Calculated properties

| Formula | Symmetry | Theory | Theoretical electronic band gap [eV] | experiment |
|---|---|---|---|---|
| barium tetragermanate-type BaSi4O9 | P321, #150 | HSE | 6.45 | - |
| SrNb2O6 | Pbcn | HSE | 5.48 | SrNb2O6 (P21/c): band gap 4.18 eV (powder, UV-vis diffuse reflectance absorption edge) |